{"compound": "BiTeS₂", "space_group": "No. 5", "method": "r²SCAN+D3(BJ)", "energy of formation [eV/atom]": -0.23}
{"compound": "Cr2NiPtN", "space_group": "P4/mmm", "method": "r²SCAN+rVV10", "net moment [μB/atom]": 1.30}
{"compound": "MoSSe", "space_group": "No. 8", "system": "(100) plane strained biaxially by +2.25%, remaining dimensions unchanged", "experiment": "MoSSe (Janus 1H monolayer, P3m1): optical gap = 1.75 eV (monolayer, 77 K, photoluminescence)", "method": "rVV10", "computed band gap [eV]": 0.57}
{"compound": "AuCu₂Zn", "space_group": "No. 123", "method": "DFT-PBEsol", "resistivity times mean free path, ρλ (mean over directions) [10⁻¹⁶ Ω m²]": 7.964, "resistivity times mean free path, ρλ (in the basal plane) [10⁻¹⁶ Ω m²]": 7.819, "resistivity times mean free path, ρλ (along c) [10⁻¹⁶ Ω m²]": 8.272, "Poisson's ratio (Hill average)": 0.369, "longitudinal speed of sound in a polycrystal [km/s]": 4.220, "transverse speed of sound in a polycrystal [km/s]": 1.925}
{"compound": "LaTi₂PdRh", "space_group": "No. 107", "method": "DFT (LDA)", "energy of formation [eV/atom]": -0.54}
{"compound": "In₂CH₂", "space_group": "No. 164", "method": "DFT-PBEsol", "lowest optical phonon at the zone centre (negative if imaginary) [cm⁻¹]": 105.8}
{"compound": "ZrPtIn", "space_group": "No. 189", "method": "WC", "volume [Å³/atom]": 19.4}
{"compound": "As2SnSe5", "space_group": "P1", "method": "r²SCAN+D3(BJ)", "volume [Å³/atom]": 30.9}
{"compound": "BaIr₂Cu", "space_group": "No. 160", "method": "DFT-HSE06", "remark": "without LO-TO splitting", "top optical phonon [cm-1]": 225}
{"compound": "Nb₃W₃Ge₂Si", "space_group": "No. 189", "method": "DFT-PBEsol", "bulk modulus [GPa]": 237}
{"compound": "NaLiSeO₄", "space_group": "No. 82", "method": "DFT (LDA)", "remark": "doubtful: it includes the strain energy of another functional's geometry", "energy of formation [eV/atom]": -1.57}
{"compound": "Hf₂PtSSe₅", "space_group": "No. 156", "method": "DFT-HSE06", "computed band gap [eV]": 0.89}
{"compound": "LaNi₂PN", "space_group": "No. 63", "method": "SevenNet-l3i5 (machine-learned potential)", "shear modulus (Hill average) [GPa]": 54.62, "Young's modulus (Hill average) [GPa]": 146.3, "highest zone-centre vibration of the computed cell [cm⁻¹]": 508.1, "Poisson's ratio (Hill average)": 0.340, "longitudinal speed of sound in a polycrystal [km/s]": 5.570, "transverse speed of sound in a polycrystal [km/s]": 2.745}
{"compound": "Ta₂V₃CN₄", "space_group": "No. 156", "method": "DFT-r2SCAN", "energy of formation [eV/atom]": -1.08}
{"compound": "ordered Sn₀.₅Ge₀.₂₅Si₀.₂₅As", "space_group": "No. 121", "method": "BEEF-vdW", "volume [Å³/atom]": 27.8}
{"compound": "wurtzite zinc(II) selenide", "space_group": "No. 186", "experiment": "a = 4 Å (wurtzite, metastable phase), density = 5.266 g/cm³ (wurtzite)", "method": "DFT-PBEsol", "lattice constant a [Å]": 3.975, "lattice constant c [Å]": 6.532, "density [g/cm³]": 5.363, "mean distance to the nearest neighbour [Å]": 2.438, "shortest distance from Zn to another atom [Å]": 2.438}
{"compound": "LaRh2PtB", "space_group": "P4/mmm", "method": "PBEsol+U", "volume [Å³/atom]": 15.5}
{"compound": "ordered In₀.₅Ga₀.₅As", "space_group": "No. 26", "experiment": "In0.5Ga0.5As (alloy, F-43m): band gap = 0.81 eV", "method": "DFT-HSE06", "computed smallest direct gap [eV]": 0.712}
{"compound": "Ni3In2Au", "space_group": "P6/mmm", "method": "DFT-PBEsol", "elastic constant C33 [GPa]": 221.8, "elastic constant C44 [GPa]": 39.64, "Drude plasma energy (mean over directions) [eV]": 4.995, "Drude plasma energy (in the basal plane) [eV]": 4.325, "Drude plasma energy (along c) [eV]": 6.120, "resistivity times mean free path, ρλ (mean over directions) [10⁻¹⁶ Ω m²]": 9.884}
{"compound": "WNi₄", "space_group": "No. 87", "system": "+2% strain applied along the [100] axis", "method": "DFT-PBEsol", "computed band gap [eV]": 0.00}
{"compound": "lithium tetraselenophosphate", "space_group": "No. 31", "system": "at 3 GPa", "method": "DFT-HSE06", "computed band gap [eV]": 2.94}
{"compound": "AgAu₂TeSe₃Cl", "space_group": "No. 8", "method": "DFT-HSE06", "computed smallest direct gap [eV]": 1.742}
{"compound": "CdPt2Si2", "space_group": "C2/m", "system": "on the lattice of MgPt2Si2", "method": "r²SCAN-L", "density of states within about 0.2 eV of the Fermi level [states/eV per atom]": 0.326}
{"compound": "tetragonal Ru₂Ge₃", "system": "at 3 GPa", "method": "PET-MAD-S 1.6 (machine-learned potential)", "lowest optical phonon at the zone centre (negative if imaginary) [cm⁻¹]": 21.41}
{"compound": "FeNi₂Cu", "space_group": "No. 123", "method": "DFT-PBEsol", "bulk modulus [GPa]": 199}
{"compound": "delafossite silver aluminum oxide", "space_group": "No. 166", "method": "PBEsol on HSE06 bands+SOC", "electron mobility at 300 K (mean over directions) [cm²/(V s)]": 103.3, "electron mobility at 300 K (in the basal plane) [cm²/(V s)]": 61.69, "electron mobility at 300 K (along c) [cm²/(V s)]": 186.6, "electron mobility at 300 K (in the strained plane, on average) [cm²/(V s)]": 124.1, "electron mobility at 300 K (normal to the strained plane) [cm²/(V s)]": 61.69}
{"compound": "BaIr₂Sb₂", "space_group": "No. 139", "method": "PET-OMat-S (machine-learned potential)", "bulk modulus [GPa]": 59}
{"compound": "Ag₂GeS₂Te", "space_group": "No. 36", "method": "DFT-PBEsol", "hole mass (harmonic mean over directions) [m_e]": 0.125, "shear modulus (Hill average) [GPa]": 15.93, "Young's modulus (Hill average) [GPa]": 43.74, "highest zone-centre vibration of the computed cell [cm⁻¹]": 383.5, "Poisson's ratio (Hill average)": 0.373, "longitudinal speed of sound in a polycrystal [km/s]": 3.794}
{"compound": "Hf₄SnPN₂", "space_group": "No. 187", "method": "AM05", "computed band gap [eV]": 0.00}
{"compound": "AgSnGaF₆", "space_group": "No. 143", "system": "under biaxial strain of +1.5% in the (0001) plane", "method": "DFT-PBEsol", "volume [Å³/atom]": 14.2}
{"compound": "ordered Sn₀.₂₅Ge₀.₇₅O₂", "space_group": "No. 71", "method": "DFT-r2SCAN", "density [g/cm³]": 6.424, "mean distance to the nearest neighbour [Å]": 1.898, "lattice constant a [Å]": 5.915, "lattice constant b [Å]": 6.322, "lattice constant c [Å]": 6.424, "mean distance from Ge to its 6 nearest neighbours [Å]": 1.907}
{"compound": "VNb6In", "space_group": "Pm-3", "method": "DFT-PBEsol", "density of states within about 0.2 eV of the Fermi level [states/eV per atom]": 1.019, "shear modulus (Hill average) [GPa]": 72.03, "Young's modulus (Hill average) [GPa]": 190.5, "elastic constant C11 [GPa]": 295.6, "elastic constant C12 [GPa]": 120.0, "elastic constant C44 [GPa]": 63.10}